First-principles data

With LDA, we obtain for magnesium silicon nitride (R3m, rhombohedral) a calculated smallest direct gap of 1.795 eV. Measurements on MgSiN2 (Pna21) find a smallest direct gap of 6.35 eV (film, optical transmittance).
With HSE06@PBE, we obtain for InGaSSe (P-6m2, hexagonal) (-0.75% biaxial strain in the (0001) plane) a calculated smallest direct gap of 1.462 eV.
With HSE06, we obtain for LiBaP (P-62m, hexagonal) (+0.8% biaxial strain in the (0001) plane) a calculated smallest direct gap of 1.385 eV.
With PBE0, we obtain for InGaAs2 (Aem2, orthorhombic) a calculated smallest direct gap of 1.461 eV. When Ga0.5In0.5As (alloy, F-43m) is measured, the band gap is 0.75 eV.
With LDA, we obtain for a sheet of Mg2SnBr6 (-1.5% biaxial strain in its plane) a calculated smallest direct gap of 3.190 eV.
Calculations on wurtzite gallium arsenide with PBEsol0 yield a calculated smallest direct gap of 1.792 eV. Experiment gives GaAs (F-43m) a band gap of 1.4 eV (300 K).
With HSE06@PBE, we obtain for gallium(III) sulfide (Imm2, orthorhombic) (at 4 GPa) a calculated smallest direct gap of 2.721 eV. As measured, Ga2S3 (Cc) at ambient pressure has a band gap of 3.2 eV.
Calculations on Ga3AlN4 (P3m1) with PBEsol yield a calculated smallest direct gap of 2.094 eV. In experiments on Ga3AlN4 (alloy, P63mc), the band gap is 3.95 eV (film, 106 nm, 300 K, spectroscopic ellipsometry).
Calculations on rhombohedral LaAlO3 (R-3c) with HSE06@PBE yield a calculated smallest direct gap of 5.879 eV. As measured, LaAlO3 (R-3c) has a band gap of 5.6 eV (single crystal, optical measurement).
Calculations on InAl2BN4 (Pm, monoclinic) with HSE06 yield a calculated smallest direct gap of 3.400 eV.
With GW (G0W0@PBE), we obtain for Cd3S2Se (P3m1, trigonal) a calculated smallest direct gap of 1.495 eV.
Calculations on Ge4SSeTe2 (C2/m, monoclinic) (at 3 GPa) with PBEsol0 (remark: doubtful: the run may have ended in a false, metastable or unconverged electronic or spin state) yield a calculated smallest direct gap of 0.249 eV.
With HSE06@PBE, we obtain for Ni2In-type rubidium sulfide (P6_3/mmc, hexagonal) a calculated smallest direct gap of 3.165 eV.
Calculations on Na5Cl4Br (R-3m, rhombohedral) with PBEsol0 yield a calculated smallest direct gap of 6.140 eV.
With PBE0@PBE, we obtain for Al2ZrO5 (Cmcm) (+1.12% shear strain between [100] and [001]) a calculated smallest direct gap of 7.681 eV.
With HSE06@PBE, we obtain for Li2NbBiO6 (R3, rhombohedral) (-0.5% biaxial strain in the (0001) plane) a calculated smallest direct gap of 3.047 eV.
Calculations on Sn2ZrTiO6 (Pmm2, orthorhombic) (+3% uniaxial strain along [001], other dimensions held) with HSE03 yield a calculated smallest direct gap of 2.720 eV.
Calculations on a sheet of Hf2SnTiS8 with PBEsol yield a calculated smallest direct gap of 0.626 eV.
Calculations on La2PbSnO6 (R-3, rhombohedral) with PBEsol yield a calculated smallest direct gap of 2.857 eV.
Calculations on rhombohedral perovskite potassium niobate (+2% biaxial strain in the (0001) plane) with PBE yield a calculated smallest direct gap of 3.645 eV.
Calculations on In2Ga3As5 (C2, monoclinic) with HSE06@PBE yield a calculated smallest direct gap of 0.768 eV. Experimentally, Ga0.6In0.4As (alloy, F-43m) has a band gap of 0.9 eV (polycrystal, direct, n-type, extrapolated to 0 K, optical absorption).
Calculations on Ba2LaNbO6 (C2/m, monoclinic) (-1.6% biaxial strain in the (010) plane) with HSE03 yield a calculated smallest direct gap of 4.471 eV.
With LDA, we obtain for ScSbSeTe2 (Cm, monoclinic) a calculated smallest direct gap of 0.518 eV.
Calculations on a sheet of PbI2 (-1% biaxial strain in its plane) with PBE yield a calculated smallest direct gap of 2.871 eV.